Computed values

| crystal | space group | theory | result | observed |
|---|---|---|---|---|
| Mn2GaO4 | Cm | r2SCAN meta-GGA | net spin moment 0.00 μ_B/atom | - |
| Mn2GeO5 | C2/c | r2SCAN+U+rVV10 | E_f -1.92 eV/atom | - |
| CdTa2S4 | P3m1 | r2SCAN+rVV10 | mass density 7.12 g/cm^3; signed distance to the hull of all other phases (positive above) 77 meV/atom; cohesive energy of the solid 5.37 eV/atom; density of states at the Fermi energy 0.51 per eV per atom | - |
| CsCl-type LiHg | Pm-3m | r2SCAN meta-GGA | average volume per atom 17.9 Å³ per atom | volume 17.76 Å³/atom (diffraction) |
| BaSiP2 | C2/c | HSE06 hybrid DFT | calculated bandgap energy 1.51 eV | - |
| Mg2TiB6 | P6/mmm | GGA-PBE | average volume per atom 9.2 Å³ per atom | - |
| Fe2IrSi | F-43m | r2SCAN meta-GGA | net spin moment 1.28 μ_B/atom | - |
| HgIn2SeS3 | Ima2 | r2SCAN+rVV10 | mass density 6.01 g/cm^3; cohesive energy of the solid 3.19 eV/atom | - |
| Cs2AgPS4 | P-1 | r2SCAN+rVV10 | mass density 3.84 g/cm^3; signed distance to the hull of all other phases (positive above) -10 meV/atom; cohesive energy of the solid 3.50 eV/atom | - |
| Ca3Bi2 | P-3m1 | r2SCANh | calculated bandgap energy 1.51 eV | - |
| SrCu2SiSe4 | Ama2 | GGA-PBE | E_f -0.75 eV/atom | - |
| WN2Cl4 | I4/m | r2SCAN+U+rVV10 | largest local moment 0.81 Bohr magnetons | - |
| Ca2LaFe3O8 | R-3m | r2SCAN+U | E_f -2.39 eV/atom | - |
| Mn4AsTe3 | P-6m2 | r2SCAN meta-GGA | E_f -0.46 eV/atom | - |
| RaPoF6 | R-3m | r2SCAN meta-GGA | signed distance to the hull of all other phases (positive above) 57 meV/atom | - |
| Eu2SeS | R-3m | GGA-PBE | E_f -2.12 eV/atom | - |